{"formula": "zircon-type HoVO4", "xc": "HSE06", "remark": "4f levels left out", "calculated energy gap [eV]": 4.48, "observed": "band gap = 3.79 eV (optical absorption)"}
{"formula": "La2Mn3Cu9P7", "sg": "P-6, No. 174", "xc": "r²SCAN", "bulk resistivity times mean free path along the axis where the product is largest [×10⁻¹⁶ Ω m²]": 222, "current spin polarisation P [%]": -4}
{"formula": "RhPS", "sg": "P213, No. 198", "xc": "r2SCAN shifted to the HSE06 gap", "refractive index in the long-wavelength limit": 3.76, "electronic part of the relative permittivity (εel)": 14.1, "n at 589 nm": 4.45, "optical absorption edge at 1 μm⁻¹ (direct transitions only) [eV]": 2.47, "calculated blueshift of the absorption onset from the bandgap [eV]": 0.25, "optical absorption edge at 10 μm⁻¹ (direct transitions only) [eV]": 2.61}
{"formula": "La2Pd4Zn3", "sg": "Cmce, No. 64", "xc": "r²SCAN", "elastic stiffness constant C44 [GPa]": 32.4, "elastic stiffness constant C55 [GPa]": 46.8, "elastic stiffness constant C66 [GPa]": 18.6}